Simulation summary

According to DFT (LDA), InB3N2As2 in R3m (at 12 GPa) has a volume of 11.2 Å3/atom.
At the PBE+D3(BJ) level, ordered Hf0.75Zr0.25Se2 in P2/m (+1.5% biaxial strain in the (100) plane) shows a volume of 24.8 Å3/atom.
Measurements on TaC (Fm-3m) find a volume of 11.04 Å³/atom (diffraction). At the DFT (LDA) level, rocksalt TaC in Fm-3m shows a volume of 10.8 Å3/atom.
At the DFT (PBE) level, KRb3Ni2O4 in Amm2 (-2.4% biaxial strain in the (001) plane) shows a volume of 22.3 Å3/atom.